Simulation summary

formula	space group	system	functional	remark	highest Γ-point phonon frequency [cm^-1]	observed
TiAg2Na2S4	C222, No. 21	-	HSE12s+SOC	without LO-TO splitting	430	-
Mg2HfTiO6	R3	-1.5% uniaxial strain along [0001]	r2SCAN	without LO-TO splitting	777	-
hexagonal SnMn3	P63/mmc, No. 194	-	MACE-MPA-0 (machine-learned potential)	without LO-TO splitting	198	-
In2Y6O	Fm-3m, No. 225	-	PET-OMAD-S (machine-learned potential)	without LO-TO splitting	351	-
Cu2SrSiS3Se	P1, No. 1	-	PBEsol	without LO-TO splitting	492	-
B2PSb	R3m	+1% uniaxial strain along [0001]	PBEsol	without LO-TO splitting	766	-
TlAgTe	Cmcm, No. 63	-	PET-OMat-S (machine-learned potential)	doubtful: it relaxed to a cell whose proportions differ from the given one's by over 8%; without LO-TO splitting	105	-
ordered ZnS0.25Se0.5Te0.25	P3m1, No. 156	-	PBEsol	without LO-TO splitting	315	-
NbRh7	Fm-3m	-	HSE06	without LO-TO splitting	255	-
Ga3In3Sb2P4	Cm, No. 8	-0.8% (001) biaxial strain	CHGNet 0.3.0+D3(BJ) (machine-learned potential)	without LO-TO splitting	276	-
AuPtCa2P2	P-6m2, No. 187	+1.5% (001) biaxial strain	r2SCAN	without LO-TO splitting	305	-
Li2KF3	Immm, No. 71	+1.6% (010) biaxial strain	HISS	without LO-TO splitting	457	-
Zr2NbRh	P4/mmm	-	PBEsol	without LO-TO splitting	218	-
4H-ZnS	P63mc	-	r2SCAN	without LO-TO splitting	340	ZnS (F-43m): highest zone-centre phonon = 276.9 cm⁻¹ (inelastic neutron scattering at room temperature)
CsCl-type AlPt	-	-	r2SCAN	without LO-TO splitting	224	-
FeAu3	I4/mmm	-	r2SCAN	without LO-TO splitting	162	-
Ta3ZrW2	P4/mmm	+2% uniaxial strain along [001]	HSE06	without LO-TO splitting	186	-
KLuO2	R-3m, No. 166	-	PBEsol	without LO-TO splitting	521	-
Mg3N2	P63/mmc, No. 194	-0.75% (0001) biaxial strain	HSE12	without LO-TO splitting	698	-
Sc2BiLaO6	Imm2, No. 44	-	PBEsol	without LO-TO splitting	676	-
ordered Si0.5Sn0.5	P-6m2, No. 187	-1% (0001) biaxial strain	PBEsol	without LO-TO splitting	441	-
Ta3In	P4/mmm	-	PBEsol	without LO-TO splitting	184	-
La3Bi2S	Immm	-	r2SCAN	without LO-TO splitting	197	-
ordered K0.25Rb0.75ClF	Amm2, No. 38	+1.8% shear deformation between [001] and [100]	MACE-MPA-0 (machine-learned potential)	without LO-TO splitting	387	-
CuAgAu2	P4/mmm, No. 123	-	PET-MAD-S 1.6 (machine-learned potential)	without LO-TO splitting	186	-
In2GeTe	I-42d, No. 122	-0.8% (001) biaxial strain	SG4	without LO-TO splitting	243	-
RbC	P-62m	-	PBEsol	without LO-TO splitting	1846	-
PbS	R3m, No. 160	-	PET-MAD-S 1.6 (machine-learned potential)	without LO-TO splitting	224	PbS (Fm-3m): highest zone-centre phonon = 65.04 cm⁻¹ (300 K, zone-centre TO phonon)
Al4YSr	F-43m, No. 216	(110) in-plane biaxial strain of +1%, no out-of-plane cell relaxation	PBEsol	without LO-TO splitting	343	-
Ga3In4P3As4	R3m, No. 160	-	PBEsol	without LO-TO splitting	353	-
Ni2RuW	I4/mmm, No. 139	-	PBEsol	without LO-TO splitting	245	-
Pt2B	P63/mmc	+2.25% biaxial strain in the (0001) plane, other dimensions held	HSE06	without LO-TO splitting	474	-